First-principles data

formula & space group & system & functional & result & observed \\
\hline
Ra4FeO5 & Cmcm & - & r2SCAN+U & largest atomic moment 3.34 μB; magnetisation 0.00 T; lead of parallel spins over the best other order -55 meV per magnetic atom & - \\
Y$_{12}$Mg$_3$Pd$_2$ & I4/mmm & - & r²SCAN & volume 29.0 Å³ per atom & - \\
BaIn2Se4 & Cccm & - & HSE & theoretical least direct gap 2.80 eV & BaIn2Se4 (Fddd): band gap = 2.62 eV (single crystal, 11 K, optical energy gap) \\
CsVOF$_3$ & P4mm & - & r2SCAN+rVV10 & magnetic moment 0.00 μB per atom & - \\
MnS$_3$ & Im$\bar{3}$ & - & GGA-PBE & formation energy -0.30 eV per atom & - \\
KSbP$_2$S$_6$ & P2$_1$ & - & r²SCAN & formation energy -0.58 eV per atom & - \\
Au$_4$I$_3$Cl & Cmm2 & - & r²SCAN & electronic permittivity 6.20 & - \\
NaYF$_4$ & P3 & - & GGA-PBE & density 4.14 g/cm³; energy above competing phases -33 meV/atom; cohesive energy 5.33 eV/atom & NaYF4 (β, fluorite structure, Fm-3m): density = 3.87 g/cm³ (298 K) \\
KAgBr3 & C2/m & - & r2SCAN+rVV10 & density 4.35 g/cm³; energy above competing phases 9 meV/atom; cohesive energy 2.71 eV/atom; states at Fermi level 0.20 per eV per atom & - \\
perovskite CdHfO$_3$ & - & - & r²SCAN & density 9.05 g/cm³; energy above competing phases 18 meV/atom; cohesive energy 5.96 eV/atom & - \\
BeB2O4 & I-4 & - & GGA-PBE & density 3.17 g/cm³; cohesive energy 6.53 eV/atom & - \\
Ba2Ca3Bi3O12 & P-62m & - & r²SCAN & magnetic moment 0.00 μB per atom & - \\
Cs$_2$CuF$_4$ & Cmce & - & r2SCAN+rVV10 & density 5.11 g/cm³; energy above competing phases -42 meV/atom; cohesive energy 3.92 eV/atom & - \\
S$_2$Cl$_2$ & Fdd2 & - & r2SCAN+rVV10 & formation energy -0.24 eV per atom & - \\
ε-FeO(OH) & - & - & a study of an altermagnet's splitting in HSE06 (with r2SCAN's k-mesh correction) & mean altermagnetic splitting in HSE06 0.100 eV & - \\
chalcostibite CuSbS$_2$ & Pnma & - & r2SCAN+rVV10 & volume 21.1 Å³ per atom & volume = 20.69 Å³/atom (diffraction) \\
Cd$_3$SiO$_5$ & P4/nmm & - & r²SCAN & density 6.35 g/cm³; energy above competing phases 1 meV/atom; cohesive energy 4.34 eV/atom & - \\
RaMnO$_2$ & Cmcm & - & r2SCAN+rVV10 & volume 16.5 Å³ per atom & - \\
NaP2ON3 & P1 & - & HSE & theoretical band gap 6.34 eV & - \\
MnCrTeSeBr & Pnma & - & r²SCAN & formation energy -0.81 eV per atom & - \\
TiCoBi & F$\bar{4}$3m & - & r²SCAN & volume 17.9 Å³ per atom & - \\
LaYZn2Si2 & I-4m2 & no spin & r²SCAN & shear modulus 61 GPa; Young's modulus 148 GPa & - \\
KScTi2O6 & Pmc21 & - & r²SCAN & magnetic moment 0.00 μB per atom & - \\
CsP$_2$N$_3$F$_2$ & Pmn2$_1$ & - & r²SCAN & formation energy -1.47 eV per atom & - \\
Ca(OH)Br·H2O & Pmm2 & - & r2SCAN+D3 & density 2.79 g/cm³; energy above competing phases 63 meV/atom & - \\
Ti3MnN & Pm-3m & - & GGA-PBE & volume 13.8 Å³ per atom & - \\
ReAlGe & I4mm & - & HSE & theoretical least direct gap 1.12 eV & - \\
BaMn$_7$O$_{12}$ & Pm & - & r²SCAN & largest atomic moment 4.08 μB; magnetisation 0.05 T; lead of parallel spins over the best other order -56 meV per magnetic atom & - \\
SrAlBO$_4$ & I$\bar{4}$ & - & r²SCAN & formation energy -2.98 eV per atom & - \\
KIn$_4$ & I4/mmm & - & r2SCAN+rVV10 & density 5.66 g/cm³; energy above competing phases -56 meV/atom; cohesive energy 2.54 eV/atom; states at Fermi level 0.23 per eV per atom & - \\
ZnGa2GeN4 & P-42m & - & r2SCANh & volume 11.2 Å³ per atom & - \\
Na$_2$CdO$_2$ & P2$_1$/c & - & r²SCAN & formation energy -1.33 eV per atom & - \\